formula; space group; system; method; result; lab value
InAlB2P4; Pmm2; at 10 GPa; DFT-PBEsol; cell volume per atom 15.3 Å³ per atom; -
V₂ReCuAs₂; Imma; -; optPBE-vdW; cell volume per atom 15.1 Å³ per atom; -
TaNi₂P₂; P3̄m1; -; MACE-MPA-0 (machine-learned potential); "Voigt–Reuss–Hill shear modulus 60.20 GPa; isotropic Young's modulus in the Voigt–Reuss–Hill (VRH) scheme 160.0 GPa; elastic stiffness c11 236.2 GPa; elastic stiffness c12 117.0 GPa; elastic stiffness c13 109.1 GPa; elastic stiffness c33 261.4 GPa"; -
trigonal Cs₃Sb₂Cl₉; P3̄m1; -; DFT-HSE06; "mass density 3.238 g/cc; average nearest-neighbor distance 2.851 Å; unit-cell parameter a 7.787 Å; lattice parameter c 9.387 Å; average distance from the Sb site to its 3 nearest neighbors 2.494 Å"; a = 7.633, c = 9.345 Å
ZrCu2Ga; Fm-3m; -1.5% uniaxial strain along [111]; r²SCAN+rVV10+SOC; cell volume per atom 14.5 Å³ per atom; -
NdRuSi₃; I4mm; -; DFT-r2SCAN; net spin moment 0.64 μB per atom; -
MgGeN₂; R3̄m; -; DFT-PBEsol; B0 198 GPa; -
BaMg₂N₂; P3̄m1; -; DFT-PBEsol; "lowest ω_opt(Γ) (< 0 if imaginary) 81.63 1/cm; lattice thermal conductivity (κxx + κyy + κzz)/3 at room temperature 4.910 W/mK; in-plane (⊥ c) lattice thermal conductivity at room temperature 5.743 W/mK; lattice contribution to the c-axis thermal conductivity at room temperature 3.244 W/mK; directionally averaged lattice thermal conductivity at room temperature without isotope scattering 4.960 W/mK"; -